monoclinic Tl2PbRh2O6 (#12) | r2SCAN meta-GGA | calculated lowest direct bandgap including spin-orbit interaction: 0.89 eV
orthorhombic Rb2SnO2 (#19) | r2SCAN meta-GGA | calculated lowest direct bandgap including spin-orbit interaction: 2.54 eV
monoclinic RbHg2Br5 (#11) | r2SCAN+rVV10 | calculated lowest direct bandgap including spin-orbit interaction: 2.21 eV
cubic Ra2CaSeO6 (#225) | r2SCAN meta-GGA | calculated lowest direct bandgap including spin-orbit interaction: 2.73 eV
rhombohedral Na8PbSi6O18 (#166) | r2SCAN meta-GGA | calculated lowest direct bandgap including spin-orbit interaction: 3.34 eV
orthorhombic Ba3PbTe4 (#47) | r2SCAN+rVV10 | calculated lowest direct bandgap including spin-orbit interaction: 1.59 eV
orthorhombic Hg2I3Cl (#25) | r2SCAN+rVV10 | calculated lowest direct bandgap including spin-orbit interaction: 1.05 eV
K3Ag3Ta2Se8 (C2/c) | r2SCAN+rVV10 | calculated lowest direct bandgap including spin-orbit interaction: 2.08 eV
monoclinic MgAu2F8 (#12) | r2SCAN+rVV10 | calculated lowest direct bandgap including spin-orbit interaction: 2.05 eV
triclinic Ag4TeSe2 (#1) | r2SCAN meta-GGA | calculated lowest direct bandgap including spin-orbit interaction: 0.60 eV
rhombohedral CsPaN2 (#166) | r2SCAN meta-GGA | calculated lowest direct bandgap including spin-orbit interaction: 1.27 eV
monoclinic NaAgTeSe3 (#11) | r2SCAN+rVV10 | calculated lowest direct bandgap including spin-orbit interaction: 0.40 eV
BaPbSn2Cl8 (P-1) | r2SCAN+rVV10 | calculated lowest direct bandgap including spin-orbit interaction: 3.15 eV
monoclinic KAcTe2O8 (#12) | r2SCAN meta-GGA | calculated lowest direct bandgap including spin-orbit interaction: 2.75 eV
trigonal AcPdBr (#164) | r2SCAN+rVV10 | calculated lowest direct bandgap including spin-orbit interaction: 0.75 eV
Cd3TeO6 (R-3) | r2SCAN meta-GGA | calculated lowest direct bandgap including spin-orbit interaction: 1.42 eV
rhombohedral MgI2 (magnesium iodide) (#166) | r2SCAN+rVV10 | calculated lowest direct bandgap including spin-orbit interaction: 3.92 eV
C13H6HgN4OS2 (C2/c) | r2SCAN+rVV10 | calculated lowest direct bandgap including spin-orbit interaction: 2.37 eV
tetragonal CsRbOsO4 (#82) | r2SCAN+rVV10 | calculated lowest direct bandgap including spin-orbit interaction: 1.84 eV
tetragonal Ba2HgTe2F2 (#115) | r2SCAN+rVV10 | calculated lowest direct bandgap including spin-orbit interaction: 1.26 eV
cubic ThS2 (thorium disulfide) (#225) | r2SCAN meta-GGA | calculated lowest direct bandgap including spin-orbit interaction: 3.00 eV
rhombohedral Sr4PbO6 (#167) | r2SCAN meta-GGA | calculated lowest direct bandgap including spin-orbit interaction: 2.71 eV
tetragonal Rb2HfI2Cl4 (#139) | r2SCAN+rVV10 | calculated lowest direct bandgap including spin-orbit interaction: 3.03 eV
hexagonal Ac(OH)3 (#176) | r2SCAN meta-GGA | calculated lowest direct bandgap including spin-orbit interaction: 3.95 eV
monoclinic CsTlAgBr3 (#11) | r2SCAN+rVV10 | calculated lowest direct bandgap including spin-orbit interaction: 2.69 eV
orthorhombic Pb2O3 (lead sesquioxide) (#31) | r2SCAN meta-GGA | calculated lowest direct bandgap including spin-orbit interaction: 0.75 eV
orthorhombic Na3IBr2 (#71) | r2SCAN+rVV10 | calculated lowest direct bandgap including spin-orbit interaction: 4.20 eV
C2H4ClF6OSb (P21/c) | r2SCAN+rVV10 | calculated lowest direct bandgap including spin-orbit interaction: 4.83 eV
monoclinic AuRhS2 (#15) | r2SCAN meta-GGA | calculated lowest direct bandgap including spin-orbit interaction: 0.56 eV
Cs3Hg2Br5Cl2 (I4/mmm) | r2SCAN+rVV10 | calculated lowest direct bandgap including spin-orbit interaction: 1.07 eV
triclinic RaTiSi2O7 (#2) | r2SCAN meta-GGA | calculated lowest direct bandgap including spin-orbit interaction: 4.51 eV
tetragonal PbO (lead(II) oxide) (#87) | r2SCAN+rVV10 | calculated lowest direct bandgap including spin-orbit interaction: 1.87 eV; vs measured: PbO (P4/nmm): smallest direct gap 2.84 eV (300 K, optical absorption)